{"compound": "NiPdAu2Sb8", "space_group": "I4/mmm", "method": "PBEsol", "volume [Å³/atom]": 24}
{"compound": "Sn2HfS4Se2", "space_group": "#8", "method": "r²SCAN+D3(BJ)", "volume [Å³/atom]": 24}
{"compound": "PbSTe", "space_group": "P63mc", "method": "SCAN+rVV10", "volume [Å³/atom]": 27}
{"compound": "Pb2ScLiO6", "space_group": "#146", "system": "uniaxial strain ∥ [11-20]: +1.6%", "method": "r²SCAN+rVV10", "volume [Å³/atom]": 12}
{"compound": "ordered In0.25Ga0.75P", "space_group": "#156", "system": "-2.4% (10-10) biaxial strain", "method": "HSE06", "volume [Å³/atom]": 21}
{"compound": "WYMgCaO6", "space_group": "#8", "method": "PBEsol", "volume [Å³/atom]": 12}
{"compound": "CuCdY", "space_group": "#107", "method": "r2SCAN", "volume [Å³/atom]": 21}
{"compound": "Sr2ZnO2Br2", "space_group": "C2/m", "system": "-1% biaxial strain in the (100) plane", "method": "PBEsol", "volume [Å³/atom]": 21}
{"compound": "ordered Mg0.25Zn0.75Te", "space_group": "#215", "system": "-1.5% (110) biaxial strain", "method": "LDA", "volume [Å³/atom]": 29}
{"compound": "InCuNi2", "space_group": "#123", "method": "SevenNet-l3i5 (machine-learned potential)", "volume [Å³/atom]": 13}
{"compound": "ordered Ti0.75Zr0.25", "space_group": "#65", "method": "BLYP", "volume [Å³/atom]": 19}
{"compound": "Lu3MgC", "space_group": "#221", "method": "vdW-DF-cx", "volume [Å³/atom]": 22}
{"compound": "ordered Ti2Sn0.5Ge0.5AsTe2", "space_group": "#121", "system": "P = 6 GPa", "method": "rVV10", "volume [Å³/atom]": 20}
{"compound": "MnNaSe2", "space_group": "#119", "method": "r2SCAN", "volume [Å³/atom]": 24}
{"compound": "ZrAg2Cl6", "space_group": "#148", "system": "-2% (0001) biaxial strain", "method": "rVV10", "volume [Å³/atom]": 24}
{"compound": "NiCo2Ge3", "space_group": "#12", "method": "r2SCAN", "remark": "doubtful: it relaxed to a cell whose proportions differ from the given one's by over 8%", "volume [Å³/atom]": 13}
{"compound": "Al2Mg2CaSe6", "space_group": "#1", "method": "BLYP", "volume [Å³/atom]": 30}
{"compound": "zinc-blende beryllium selenide", "space_group": "#216", "system": "+0.5% (001) biaxial strain", "method": "r2SCAN", "volume [Å³/atom]": 17}
{"compound": "KNaCa2Br6", "space_group": "R3", "method": "MACE-MPA-0+D3(BJ) (machine-learned potential)", "volume [Å³/atom]": 33}
{"compound": "beta-HgS", "space_group": "F-43m", "method": "HSE06", "volume [Å³/atom]": 26, "lab value": "volume = 25.05 Å³/atom (diffraction)"}
{"compound": "strontium hexafluorogermanate", "space_group": "#225", "system": "-1.2% (111) biaxial strain", "method": "SevenNet-0 (machine-learned potential)", "volume [Å³/atom]": 19}
{"compound": "Ca4In", "space_group": "I4/m", "method": "LDA", "volume [Å³/atom]": 34}
{"compound": "thortveitite-type indium digermanate", "space_group": "#12", "system": "+1.5% (001) biaxial strain", "method": "r2SCAN", "volume [Å³/atom]": 13, "lab value": "unstrained In2Ge2O7 (C2/m): volume = 12.54 Å³/atom (diffraction)"}
{"compound": "Sn6SiO8", "space_group": "#216", "system": "P = 2.5 GPa", "method": "MS0", "volume [Å³/atom]": 17, "lab value": "Sn6SiO8 (P63mc) at ambient pressure: volume = 18.77 Å³/atom (diffraction)"}